Calculated properties

Na6ZnSn2 (C2/m, No. 12) by PET-MAD-S 1.6 (machine-learned potential) -> formation energy from the elements -0.23 eV per atom
hexagonal-diamond Ge (P63/mmc), +2.4% uniaxial strain along [11-20], other dimensions held by AM05 -> minimum optical phonon frequency ω_min at the Γ point (imaginary modes negative) 51.91 cm-1
VZrN2Cl (F222, No. 22) by r2SCAN meta-GGA -> largest local magnetic moment (spin contribution) 1.427 Bohr magnetons
Ba2H3NO6 (P-62m, No. 189) by GW (G₀W₀@PBE) -> theoretical bandgap 5.78 eV
Rb2Cu2Cl3Br3 (Cm, No. 8), +2% uniaxial strain along [100] by CHGNet 0.3.0 (machine-learned potential) -> cell volume per atom 28.2 Å³/atom
Al3B4N7 (Cm, No. 8), at 6 GPa by rVV10 -> harmonic mean of the directional hole effective masses 1.179 m_e
LaAl2Ge2 (P-3m1, No. 164) by DFT (PBE) -> cell volume per atom 23.0 Å³/atom; vs observed: volume = 22.43 Å³/atom (diffraction)
SiSn (P63/mmc, No. 194) by PET-OMAD-S (machine-learned potential) -> E − E(P2/c) 116.8 meV atom⁻¹